CuS2C2O6F6 (#2) ([010] axis strained uniaxially by -1.5%) was studied in r2SCAN+D3(BJ), where its longest S–neighbour distance in the first coordination sphere equals 1.461 Å and its mean ε_trans equals 0.284 %.
Within MACE-MPA-0 (machine-learned potential), ZnFeV4 (#123) is found to have a wavenumber of the lowest-lying optical phonon at the Brillouin zone centre (negative if imaginary) of 97.51 cm⁻¹.
Pt2La2SiGe3 (#38) ([001] axis strained uniaxially by +3%) was studied in DFT-PBEsol, where its calculated band gap equals 0.0 eV.
Within DFT (LDA), MnLiK2H6 (#164) is found to have a V/N of 12 A^3/atom.
Within EAM (force field), Mo5TaTi (#42) is found to have a Hill-averaged shear modulus GH of 97.23 GPa, a VRH-averaged elastic modulus E of 254.6 GPa, a νH of 0.309, an isotropic aggregate VP of 5.818 km s⁻¹, a vt (polycrystal) of 3.057 km s⁻¹ and a Debye temperature derived from elastic moduli of 402.6 K.
Within PET-OMat-S (machine-learned potential), GaPd8Ni2 (#12) is found to have a V/N of 14 A^3/atom.
Within PET-OMat-S (machine-learned potential), Sr2Ag2MnO2Se2 (I4/mmm) is found to have a bulk modulus B of 62 GPa.
Within MACE-MPA-0 (machine-learned potential), Ag2B2S2TeSe (#5) (remark: doubtful: it relaxed to a cell whose proportions differ from the given one's by over 8%) is found to have a bulk modulus B of 56 GPa.
Within SevenNet-0 (machine-learned potential), MgAc2O4 (I4/mmm) is found to have a Hill-averaged shear modulus GH of 58.71 GPa, a VRH-averaged elastic modulus E of 152.3 GPa, an elastic stiffness constant C11 of 190.0 GPa, an elastic stiffness constant C12 of 53.83 GPa, an elastic stiffness constant C13 of 107.5 GPa and an elastic stiffness constant C33 of 245.7 GPa.
C5H6N2O5 (#2) (+1.2% (001) biaxial strain) was studied in r2SCAN+D3(BJ), where its a equals 5.867 Å, its b-axis length equals 6.706 Å, its cell length c equals 9.337 Å, its ρ equals 1.768 g/cm3, its average nearest-neighbour interatomic distance equals 1.112 Å and its smallest first-neighbour distance of carbon equals 1.078 Å. Measurements on C5H6N2O5 (P-1) find a = 5.899, b = 6.929, c = 9.592 Å (single crystal, 298 K, single-crystal X-ray diffraction, on the paper's own axes).
WVB4 (#47) ([100] axis strained uniaxially by -2%) was studied in DFT-r2SCAN, where its N(E) within ~0.2 eV of EF equals 0.428 states/eV per atom, its total energy per atom referenced to zero strain equals 6.201 meV/atom and its applied uniaxial stress (σ > 0 for tension) equals -11.94 GPa.
Within DFT (LDA), Ru6Pt6CuNi3 (Fmm2) (on the lattice of Ru6Co6CuNi3) is found to have a N(E) within ~0.4 eV of EF of 1.124 states/eV per atom.